[GGA-PBEsol] rocksalt indium mononitride: volume = 12.5 Å³ per atom; vs lab value: InN (P63mc): volume = 15.39 Å³/atom (diffraction)